Calculated properties

Formula	Symmetry	System	Method	Remark	Result	experiment
ordered K0.5Na0.5TaS3	P4/mmm, tetragonal	-	PBEsol	-	min. optical phonon freq. at Γ (imag. as negative) -32.02 cm-1	-
Sr3HfZr2O9	P4/mmm, tetragonal	-	PBE	-	mean atomic volume 14 Å^3/atom	-
CoO	P63/mmc, hexagonal	constrained to the FeO lattice	PBEsol	-	density of states within about 0.2 eV of the Fermi energy 1.200 states/eV per atom; avg. Fermi velocity vF 1.537 10⁵ m/s; maximum atom-resolved spin moment 2.344 μ_B	unstrained CoO (Fm-3m): ordered moment = 3.8 μB (for Co, bulk)
Sr3HfTiO7	I4mm, tetragonal	-	LDA	-	hole effective mass (harmonic mean over directions) 1.389 m_e	-
Sr2NBr	R-3m, rhombohedral	-	PBE	-	ΔEf -1.3 eV per atom	-
WNbS2Te2	-	2D form	PBEsol	-	ΔEf -0.6 eV per atom	-
ordered Ba0.5Sr0.5HfO3	P4/mmm, tetragonal	-	r2SCAN	-	unit-cell parameter a 4.134 Å; unit-cell edge length c 8.268 Å; density 7.965 g/cm³; average distance from each atom to its closest neighbor 2.229 Å; minimum distance from Hf to its nearest neighbors 2.040 Å; distance from Hf to its farthest first-shell neighbor 2.094 Å	-
cubic perovskite SrNbO3	Pm-3m, cubic	uniaxially strained by -3% along [001]	PBEsol	-	mean atomic volume 13 Å^3/atom	unstrained SrNbO3 (Pnma): volume = 13.07 Å³/atom (diffraction)
HfZrPt6B	P4mm, tetragonal	-	LDA	doubtful: it includes the strain energy of another functional's geometry	ΔEf -0.9 eV per atom	-
SnZnSe2	I4/mcm, tetragonal	-	LDA	-	ΔEf 0.0 eV per atom	-
Fe3Ag	Pm-3m	-	EAM (force field)	-	mean atomic volume 14 Å^3/atom	-
GeSi2O6	C222	-	PBEsol	-	ΔEf -2.4 eV per atom	-
ordered Ge1.5Si1.5N4	R3, rhombohedral	-	PBEsol	doubtful: it includes the strain energy of another functional's geometry	ΔEf -0.7 eV per atom	-
Mg5Zn2O7	I4/mmm, tetragonal	uniaxially strained by +1.2% along [001]	PBE	-	hole effective mass (harmonic mean over directions) 0.856 m_e; ΔE vs. the undeformed cell 0.772 meV/atom; longitudinal stress in uniaxial tension (+) or compression (−) 2.193 GPa	-
GaAl3N4	P3m1	+3% biaxial strain in the (0001) plane, other dimensions held	PW91	-	calculated direct gap Eg,dir 2.775 eV	Al0.75Ga0.25N (alloy, wurtzite, P63mc): band gap = 5.25 eV (film, 300 K, deep-UV photoluminescence)
Ni3TeP3Cl3	R3, rhombohedral	-	PBE+D3(BJ)	-	calculated bandgap 0.0 eV	-